Computed values

Calculations on AlCr₂O₆ (P4₂/mnm) with r2SCAN meta-GGA yield a maximum local moment m_max of 1.56 Bohr magnetons, a magnetisation μ0M of 0.42 T, a modulus of the electron spin polarization P(EF) of 100 % and a ferromagnetic stabilization energy relative to the lowest competing magnetic order of 63 meV per magnetic atom.
Calculations on Pr23Mg4Pt7 (P63mc) with r2SCAN meta-GGA (remark: 4f moments left out; the magnetic order is undecided) yield a maximum local moment m_max of 0.05 Bohr magnetons, a magnetisation μ0M of 0.01 T, a modulus of the electron spin polarization P(EF) of 3 % and a ferromagnetic stabilization energy relative to the lowest competing magnetic order of 1 meV per magnetic atom.
Experiment gives CuCrO2 (R-3m) an ordered moment of 2.8 μB (for Cr, give or take 0.2, the largest moment of an elliptical helix, at 5 K, by neutron diffraction, on a single crystal). Calculations on 2H-cuprous chromite with r2SCAN+U yield a maximum local moment m_max of 2.44 Bohr magnetons, a magnetisation μ0M of 0.00 T and a ferromagnetic stabilization energy relative to the lowest competing magnetic order of -6.7 meV per magnetic atom.
With r2SCAN+rVV10, we obtain for CsRbGdLuO₄ (Pmma) a maximum local moment m_max of 6.86 Bohr magnetons, a magnetisation μ0M of 0.00 T and a ferromagnetic stabilization energy relative to the lowest competing magnetic order of -2 meV per magnetic atom.
Calculations on BaLa11 (P-3m1) with r2SCAN+rVV10 (remark: the magnetic order is undecided) yield a maximum local moment m_max of 0.09 Bohr magnetons, a magnetisation μ0M of 0.00 T and a modulus of the electron spin polarization P(EF) of 3 %.
With r2SCAN meta-GGA, we obtain for SrMg2Ni9 (P4/mbm) a maximum local moment m_max of 0.68 Bohr magnetons, a magnetisation μ0M of 0.33 T, a modulus of the electron spin polarization P(EF) of 38 % and a ferromagnetic stabilization energy relative to the lowest competing magnetic order of 12 meV per magnetic atom.
With r2SCAN+U, we obtain for Ba₂MnUO₆ (I4/m) a maximum local moment m_max of 4.19 Bohr magnetons, a magnetisation μ0M of 0.38 T and a ferromagnetic stabilization energy relative to the lowest competing magnetic order of 1 meV per magnetic atom.
Calculations on Zr₁₅WN₁₆ (P3̄m1) with r2SCAN meta-GGA yield a maximum local moment m_max of 0.69 Bohr magnetons, a magnetisation μ0M of 0.05 T, a modulus of the electron spin polarization P(EF) of 33 % and a ferromagnetic stabilization energy relative to the lowest competing magnetic order of 6 meV per magnetic atom.
Calculations on La5Bi3 (P63/mcm) with r2SCAN+rVV10 (remark: the magnetic order is undecided) yield a maximum local moment m_max of 0.30 Bohr magnetons, a magnetisation μ0M of 0.07 T, a modulus of the electron spin polarization P(EF) of 17 % and a ferromagnetic stabilization energy relative to the lowest competing magnetic order of 1 meV per magnetic atom.
With r2SCAN meta-GGA, we obtain for V₂RuHg (P4/nmm) (remark: the magnetic order is undecided) a maximum local moment m_max of 1.78 Bohr magnetons, a magnetisation μ0M of 0.39 T, a modulus of the electron spin polarization P(EF) of 31 % and a ferromagnetic stabilization energy relative to the lowest competing magnetic order of 2 meV per magnetic atom.
With r2SCAN+rVV10, we obtain for Cs₁₅O₄Te₃ (P6₃/mmc) (remark: the magnetic order is undecided) a maximum local moment m_max of 0.01 Bohr magnetons, a magnetisation μ0M of 0.01 T and a modulus of the electron spin polarization P(EF) of 4 %.
Calculations on Al₂CrTe₄ (P3̄m1) with r2SCAN+rVV10 (remark: the magnetic order is undecided) yield a maximum local moment m_max of 3.72 Bohr magnetons, a magnetisation μ0M of 0.22 T, a modulus of the electron spin polarization P(EF) of 87 % and a ferromagnetic stabilization energy relative to the lowest competing magnetic order of 2 meV per magnetic atom.
With r2SCAN+rVV10, we obtain for PaS₂ (P3̄m1) (remark: the magnetic order is undecided) a maximum local moment m_max of 0.90 Bohr magnetons, a magnetisation μ0M of 0.14 T and a ferromagnetic stabilization energy relative to the lowest competing magnetic order of 0.0 meV per magnetic atom.
Calculations on YAg₈Mn₇F₄₈ (P1) with r2SCAN+U (remark: the magnetic order is undecided) yield a maximum local moment m_max of 2.47 Bohr magnetons, a magnetisation μ0M of 0.17 T, a modulus of the electron spin polarization P(EF) of 100 % and a ferromagnetic stabilization energy relative to the lowest competing magnetic order of -14.6 meV per magnetic atom.
Calculations on Mn₃Zn₂N (P4₁32) with r2SCAN meta-GGA (remark: the magnetic order is undecided) yield a maximum local moment m_max of 3.09 Bohr magnetons, a magnetisation μ0M of 0.00 T, a modulus of the electron spin polarization P(EF) of 0.00 % and a ferromagnetic stabilization energy relative to the lowest competing magnetic order of -106 meV per magnetic atom.
Calculations on LiBa2OsO6 (Fm-3m) with r2SCAN meta-GGA yield a maximum local moment m_max of 0.45 Bohr magnetons, a magnetisation μ0M of 0.09 T and a ferromagnetic stabilization energy relative to the lowest competing magnetic order of 12 meV per magnetic atom.